Computed values

- chalcopyrite CuTlSe2, under biaxial strain of +0.75% in the (001) plane: MACE-MPA-0 (machine-learned potential) energy relative to the unstrained cell 0.360 meV/atom, mean in-plane stress, positive in tension 0.291 GPa
- hafnium titanium oxide (HfTiO4) [P-4m2, no. 115]: GGA-PBE lattice constant a 3.501 Å, lattice constant c 5.234 Å, density 7.515 g/cm³, mean distance to the nearest neighbour 1.985 Å, shortest distance from Ti to another atom 1.961 Å [experiment: HfTiO4 (Pbcn): density 7.21 g/cm³]
- intermetallic Nb3Ga [Pm-3m, no. 221]: r2SCAN meta-GGA density of states within about 0.2 eV of the Fermi level 1.123 states/eV per atom
- rhombohedral BiFeO3 [R3c]: vdW-DF-C09 volume 12.1 Å³/atom [experiment: volume 12.47 Å³/atom (295 K, diffraction)]
- magnesium zinc oxide (MgZn2O3) [I-4m2, no. 119]: SevenNet-l3i5 (machine-learned potential) lowest optical phonon at the zone centre (negative if imaginary) 117.7 cm⁻¹
- hafnium niobium carbide (Hf5Nb3C8) [P4/mmm, no. 123], P4/mmm ordering, 50% unlike pairs: GGA-PBEsol volume 11.8 Å³/atom
- LaSb3O8 [Cm]: DFT-LDA hole mass (harmonic mean over directions) 2.154 m_e
- BiPb2TaO6 [C2/m]: PET-OMat-S (machine-learned potential) lowest optical phonon at the zone centre (negative if imaginary) -44.70 cm⁻¹